## hexagonal WS₂ (space group P6₃/mmc), 2D slab, 2 monolayers
DFT (PBEsol) results
ionization energy: 5.29 eV
measured: WS2 (R3m): ionisation energy 5.74 eV (film, 1 layer)

## KLi2PS4 (space group I-42m), (100) surface, 6.5 Å film
DFT (PBEsol) results
ionization energy: 5.46 eV

## CdZn4Se5 (space group R3m), (11-20) surface, 6.1 Å film
SCAN results
ionization energy: 5.91 eV

## half-Heusler YPtSb(110) slab, d_slab = 11.5 Å
DFT (PBE) results
remark: doubtful: the k-points may have missed a band edge, or a crossing of bands
ionization energy: 3.66 eV

## monoclinic ZnSnAsP(010) slab (space group Cc), d_slab = 12.2 Å
DFT (PBEsol) results
ionization energy: 4.98 eV

## MgHf2O5 (space group Cmcm), (001) surface, 15.5 Å film
r2SCAN meta-GGA results
ionization energy: 5.64 eV

## Al₂CTe, slab model of the (112̄0) surface, about 7 Å thick, orientation given in the ordered crystal's axes, with sulfur in place of the outermost tellurium
HSE06 hybrid DFT results
ionization energy: 5.60 eV

## monoclinic NaSbO₂(001) slab (space group C2/c), d_slab = 8.7 Å
HSE06@PBE results
ionization energy: 5.33 eV